DFT (PBEsol) gives rock-salt NaF in Fm-3m (+0.5% biaxial strain in the (001) plane) (remark: without LO-TO splitting) a highest-frequency Γ mode without LO–TO splitting of 248 cm⁻¹. In experiments on unstrained NaF (Fm-3m), the highest zone-centre phonon is 250.5 cm⁻¹.

DFT (PBEsol) predicts that beryllium zinc sulfide (BeZnS2) in P3m1 (-3% biaxial strain in the (0001) plane) has a transverse sound velocity vt of the polycrystalline aggregate of 3.600 km s⁻¹ and an elastic-constant Debye temperature TD of 476.0 K.

WC predicts that AuCd in P63/mmc (on the lattice of AuSn) has a DOS near EF (about ±0.2 eV) of 0.271 states/eV per atom and a Fermi-surface average of vF of 11.05 10⁵ m/s.

DFT (PBE) predicts that L10 PdZn in P4/mmm has a DOS near EF (about ±0.2 eV) of 0.221 states/eV per atom, a Fermi-surface average of vF of 10.19 10⁵ m/s, a Hill shear modulus of 48.96 GPa, a VRH-averaged elastic modulus E of 131.7 GPa, an elastic stiffness constant C11 of 209.5 GPa and an elastic stiffness constant C12 of 90.45 GPa.

DFT (PBEsol) gives cubic rhenium(VI) oxide (-0.75% uniaxial strain along [110]) a Fermi-surface average of vF of 8.748 10⁵ m/s, a ħω_p (directional average) of 5.850 eV, a mean ρ0 × λ over crystal directions of 12.86 10⁻¹⁶ Ω m², an E_strained − E_unstrained of 0.517 meV atom⁻¹ and a uniaxial stress (tension positive) of -1.746 GPa. In the lab, unstrained ReO3 (Pm-3m) shows a plasma energy of 5.5 eV.

DFT (PBEsol) predicts that B2 nickel monoaluminide in Pm-3m (at 7.5 GPa) has a computed energy band gap of 0.0 eV. Experiment gives NiAl (CsCl structure, Pm-3m) at ambient pressure a band gap of 0 eV (metallic, no gap).

r2SCAN meta-GGA gives alpha-elemental gallium a DOS near EF (about ±0.2 eV) of 0.154 states/eV per atom, a Fermi-surface average of vF of 8.243 10⁵ m/s, a ħω_p (directional average) of 5.505 eV and a mean ρ0 × λ over crystal directions of 20.41 10⁻¹⁶ Ω m².

DFT (PBEsol) gives calcium aluminum germanide (CaAl2Ge2) in P-3m1 a DOS near EF (about ±0.2 eV) of 0.122 states/eV per atom, a ħω_p (directional average) of 2.030 eV, an unscreened plasma frequency along c of 1.547 eV, a mean ρ0 × λ over crystal directions of 63.50 10⁻¹⁶ Ω m², a basal-plane ρλ of 54.91 10⁻¹⁶ Ω m² and a (ρλ)_c of 92.44 10⁻¹⁶ Ω m².

DFT (PBEsol) gives B2 CoGa in Pm-3m a DOS near EF (about ±0.2 eV) of 0.593 states/eV per atom, a Fermi-surface average of vF of 2.629 10⁵ m/s, a Hill shear modulus of 75.30 GPa, a VRH-averaged elastic modulus E of 201.0 GPa, an elastic stiffness constant C11 of 249.9 GPa and an elastic stiffness constant C12 of 178.3 GPa.

DFT (PBE) predicts that InAlN2 in P3m1 has an atomic volume of 13 A^3/atom.

DFT (PBEsol) predicts that yttrium aluminum nitride (YAlN2) in P3m1 (+2% biaxial strain in the (0001) plane, other dimensions held) (remark: doubtful) has a hole conductivity effective mass (directional harmonic mean) of 2.922 m₀.

DFT-LDA gives tetragonal hafnium(II) hydride (remark: doubtful) a Fermi-surface average of vF of 5.030 10⁵ m/s.

PET-OMAD-S (machine-learned potential) gives InAl2P2As in I-4m2 (-1.5% biaxial strain in the (001) plane) a directionally averaged lattice thermal conductivity κL at 300 K of 22.90 W/mK, a lattice thermal conductivity perpendicular to the c axis at 300 K of 26.14 W/mK and a mean κ_lat of the monoisotopic crystal at T = 300 K of 22.94 W/mK.

r2SCAN meta-GGA gives TiRu3Al2 intermetallic in P-3m1 a DOS near EF (about ±0.2 eV) of 0.548 states/eV per atom, a ħω_p (directional average) of 4.682 eV, a bare in-plane plasma frequency ωp,ab of 4.870 eV, an unscreened plasma frequency along c of 4.279 eV, a mean ρ0 × λ over crystal directions of 10.85 10⁻¹⁶ Ω m² and a basal-plane ρλ of 10.36 10⁻¹⁶ Ω m².

PET-MAD-S 1.6 (machine-learned potential) predicts that MgGeO3 (magnesium metagermanate) in R-3c has an incompressibility of 110 GPa. In experiments on MgGeO3 (ilmenite, R-3), the bulk modulus is 195 GPa (powder, isothermal, diamond anvil cell XRD).

revPBE gives c-boron monophosphide (-3% uniaxial strain along [111]) an atomic volume of 12 A^3/atom. Experimentally, unstrained BP (F-43m) has a volume of 11.77 Å³/atom (diffraction).